DFT results

[PBEsol+SOC] CeCo₂Ge₂ (I4/mmm): total magnetic moment per atom = 0.15 μB/atom
[HSE06] Pd₅Au₇, slab model of the (100) surface, film thickness ca. 13 Å, Miller–Bravais indices {10-12} in the hexagonal parent, Ni substitution at the outermost Au positions: total magnetic moment per atom = 0.10 μB/atom
[PBEsol] ScHfNi, (001) film, about 8 Å thick (on the ordered crystal's own axes), with Ti for the outermost Sc: total magnetic moment per atom = 0.20 μB/atom
[r2SCAN+rVV10] BaCuCrTe₃(010) surface (P2₁/m), 4.2 Å thick: total magnetic moment per atom = 0.50 μB/atom
[r2SCAN] NpAu₂Si₂ (I4/mmm): total magnetic moment per atom = 0.80 μB/atom
[PBEsol] MgSnFeF₆(100) surface (C2), 5.3 Å thick: total magnetic moment per atom = 0.44 μB/atom
[HISS] RhCo2Pt (I-4m2), (100) surface, 7.4 Å film: total magnetic moment per atom = 1.53 μB/atom
[PBEsol] SrNiF₄, slab model of the (010) surface, ca. 7 Å thick, in the ordered crystal's own setting, outermost F sites occupied by H: total magnetic moment per atom = 0.33 μB/atom
[PBEsol] Mn₃Co₂, slab model of the (001) surface, thickness ≈ 9 Å, indexed as {11-21} in the underlying hexagonal cell (remark: doubtful): total magnetic moment per atom = 0.81 μB/atom
[r2SCAN] ScMnGe(001) surface (I4/mmm), 13.4 Å thick: total magnetic moment per atom = 1.27 μB/atom
[r2SCAN+SOC] NiAlO₄ (Pmmm): total magnetic moment per atom = 0.19 μB/atom
[PBEsol] Rh2AgSn2, (100) film, about 11 Å thick (on the ordered crystal's own axes), with Co for the outermost Rh: total magnetic moment per atom = 0.16 μB/atom
[HSE06] AgMnSe2 (R3m) (remark: not the ground state): total magnetic moment per atom = 1.00 μB/atom
[HISS] MnGa2O4 (C2/m) (remark: not the ground state): total magnetic moment per atom = 0.71 μB/atom
[vdW-DF2] MnCo₄Ni₄, slab model of the (100) surface, film thickness ~11 Å, plane indexed on the ordered lattice: total magnetic moment per atom = 1.27 μB/atom
[r2SCAN] TiWCu, slab model of the (100) surface, ca. 8 Å thick, in the ordered crystal's own setting, outermost Cu sites occupied by Ag: total magnetic moment per atom = 0.13 μB/atom
[PBEsol+SOC] Hf₆MnAsP (P-6): total magnetic moment per atom = 0.12 μB/atom
[vdW-DF2] double perovskite Ca₂FeReO₆: total magnetic moment per atom = 0.10 μB/atom; vs experiment: saturation moment per atom 0.312 μB (polycrystal, 4 K, extraction magnetometry at 30 T)
[MS-PBEl] Co₂Se₃ (cobalt sesquiselenide) (R-3c), (0001) facet, 5.2 Å thick: total magnetic moment per atom = 0.20 μB/atom
[vdW-DF2] Co4Ni (C2/m), (100) surface, 10.6 Å film: total magnetic moment per atom = 1.46 μB/atom
[optB86b-vdW] CrWCN(11-20) surface (P3m1), 4.2 Å thick: total magnetic moment per atom = 0.09 μB/atom
[HSE06] YFe₄Ge₂, slab model of the (100) surface, around 7 angstroms thick, outermost germanium swapped out for silicon: total magnetic moment per atom = 1.47 μB/atom
[r2SCAN] PuB12 (Fm-3m), (001) surface, 3.7 Å film: total magnetic moment per atom = 0.33 μB/atom
[PBEsol] CeTiGe (P4/nmm), (100) surface, 10.0 Å film: total magnetic moment per atom = 0.23 μB/atom
[HSE06] ScCrO4 (I41/amd), (110) surface, 9.5 Å film: total magnetic moment per atom = 0.17 μB/atom
[PBEsol] Y₂CoSi₂(010) surface (C2/m), 8.2 Å thick: total magnetic moment per atom = 0.02 μB/atom
[PBEsol] NbMoAl₆(010) surface (C2/m), 3.9 Å thick: total magnetic moment per atom = 0.00 μB/atom
[HSE12] CrGe₂(001) surface (Pnma), 4.1 Å thick: total magnetic moment per atom = 1.31 μB/atom
[PBEsol] Co3Pd (P-6m2): total magnetic moment per atom = 1.34 μB/atom
[HSE06] AgTl2CrCl6 (C2/m), (010) surface, 6.9 Å film: total magnetic moment per atom = 0.30 μB/atom
[r2SCAN] SrMg6La5, (001) film, about 8 Å thick ({110} on the underlying cubic axes), with Nd for the outermost La: total magnetic moment per atom = 1.63 μB/atom
[HISS] Co₂Pt₂NiAl, slab model of the (010) surface, ca. 7 Å thick, in the ordered crystal's own setting, outermost Al sites occupied by Fe: total magnetic moment per atom = 1.16 μB/atom